Simulation summary

formula; symmetry; case; theory; remark; result; expt.
WRu₃Co₂; No. 187; -; HISS; -; calculated energy gap 0.0 eV; -
ScGe₂GaSeS₄; No. 8; -; MACE-MPA-0 (machine-learned potential); -; lowest zone-centre optic mode frequency (negative when imaginary) -111.2 cm^-1; -
Lu4PdPt3P4; Fmm2; -; PBEsol; -; E_f -1.3 eV per atom; -
Sc₃C₂; No. 164; -; AM05; -; "density of states N(E) averaged over approximately EF ± 0.2 eV 0.460 states/eV per atom; direction-averaged Drude plasma frequency 1.827 eV; in-plane Drude plasma frequency 2.226 eV; Drude plasma energy ħω_p along the c axis 0.321 eV; directionally averaged resistivity–mean free path product 35.77 10⁻¹⁶ Ω m²; basal-plane ρλ 24.20 10⁻¹⁶ Ω m²"; -
alpha-SnS; -; -2.4% biaxial strain parallel to (010); HSE06; -; calculated minimum direct energy gap 1.525 eV; unstrained SnS (orthorhombic, Pnma): smallest direct gap 1.3 eV (approximate)
CoIrSb₂Te₂; No. 4; -; PBEsol; -; "speed of sound (shear waves, polycrystal) 2.842 km s⁻¹; Debye characteristic temperature from elastic data 341.0 K"; -
CoGe2; Pnnm; on the lattice of IrGe2; HSE06; without LO-TO splitting; maximum zone-center phonon frequency (no LO-TO splitting) 313 cm^-1; -
rhombohedral GeSe; No. 160; -; PBEsol; -; "a-axis length 3.918 Å; lattice parameter c 9.893 Å; calculated density 5.742 g/cm3; mean nearest-neighbor separation 2.661 Å; mean bond length at the Se site for 6-fold coordination 2.806 Å"; "c = 10.01 Å (powder XRD); GeSe (orthorhombic, Pnma): density 5.6 g/cm³ (298 K)"
CdAlPS; No. 160; -; PBEsol; -; "C13 47.37 GPa; C33 140.0 GPa; C44 26.50 GPa; ν_VRH 0.317; isotropic aggregate VP 5.515 km s⁻¹; speed of sound (shear waves, polycrystal) 2.857 km s⁻¹"; -
AlB2-type MgB2; P6/mmm; +3% uniaxial strain along [11-20]; LDA; -; "density of states N(E) averaged over approximately EF ± 0.2 eV 0.235 states/eV per atom; mean carrier speed at the Fermi energy 8.368 10⁵ m/s; E(ε) − E(0) 10.87 meV per atom; stress along the uniaxial loading direction (positive for tension) 12.36 GPa"; -
ordered ZnSnAs₀.₅Sb₁.₅; No. 5; -; r2SCAN; -; mean bond length at the Sb site for 4-fold coordination 2.735 Å; -
Sr₂RuRhGe₂; No. 115; -; PBEsol+SOC; -; calculated energy gap 0.0 eV; -